Calculated properties

IrCu2Ga7 in P4/mnc, (112) face | r²SCAN | work function Φ: 4.3 eV
theta-alumina | r²SCAN (remark: the crystal is unstable) | exothermicity of the reaction with ice: 0.41 eV per molecule
Cd2ZnTe2Se in P3m1 | r2SCAN+rVV10 | modulus of rigidity (G): 16 GPa | elastic modulus (E): 44 GPa
Sc4Co3Ru in P4/mmm | r²SCAN | largest atom-resolved magnetic moment: 1.26 Bohr magnetons | net magnetization: 0.00 T | absolute value of the spin polarization at EF: 0.00 %
Li2TiSiO5 (lithium titanium silicate) in Pnma, temperature: 300 | Boltzmann equation in r2SCAN | mean phonon thermal conductivity at 300 K calculated with the r2SCAN functional: 3.8 W m⁻¹ K⁻¹ | smallest eigenvalue of the κL tensor at 300 K (r2SCAN-BTE): 2.93 W m⁻¹ K⁻¹ | lattice thermal conductivity anisotropy ratio κ_max/κ_min at 300 K (BTE, r2SCAN): 1.61 | mean phonon Γ/ω at 300 K (r2SCAN BTE): 5.74 % | wave-like tunneling fraction of the lattice thermal conductivity at 300 K from the Boltzmann transport equation with r2SCAN: 20.49 %
Y3MgN in Pm-3m | r²SCAN | Fermi velocity (RMS average): 2.03 10⁵ m/s | plasma frequency ωp along a: 1.82 eV | unscreened plasma frequency along b: 1.82 eV | ωp,c: 1.82 eV
Zn3BeS4 in R3m | r2SCAN+rVV10 | ρ: 3.82 g/cm³ | formation energy with respect to competing phases: 35 meV/atom | cohesive energy of the solid: 3.65 eV atom⁻¹
AgZn2InS4 in I-42m, (110) face | r2SCAN+rVV10 | γ_surf: 0.6 J/m2
HfTi4Te10 in C2/m | r2SCAN+rVV10, for the best-conducting or the mean polarisation (remark: above a zero of ε1 at 0.51 eV that is too damped to count) | lowest plasmon energy for the most conductive or the average polarisation: 17.69 eV
NbMnPd6 in P4/mmm | r²SCAN | largest atom-resolved magnetic moment: 4.23 Bohr magnetons | net magnetization: 0.00 T | absolute value of the spin polarization at EF: 0.00 % | magnetic energy difference ΔE = E_other − EFM (lowest-energy other order): -28 meV per magnetic atom
Y3Pd2Au3 in P4/mmm, spin-orbit: if heavy | the bands' velocities (r2SCAN, with PBEsol's spin-orbit correction) | ħω_p (r²SCAN): 3.97 eV
MnPtAl in P6_3/mmc | r²SCAN | average volume per atom: 15 Å^3/atom
RbScS2 in P6_3/mmc | r²SCAN | average volume per atom: 24 Å^3/atom [observed: RbScS2 (R-3m): volume 23.98 Å³/atom (293 K, diffraction)]
GaAl2P3 in Cc, gap: G0W0, wavelength: 532, height: 106 | MPB, on r2SCAN with the gap of G₀W₀@r2SCAN | minimum waveguide pitch (two guides, λ = 532 nm): 484 nm
InGeS3 in P-31m | HSE | magnetization M: 0.0 Bohr magnetons per atom
CoOsS4 in P2_1/c | time-dependent LDA | energy loss at the strongest EEL peak by time-dependent density functional theory: 24.6 eV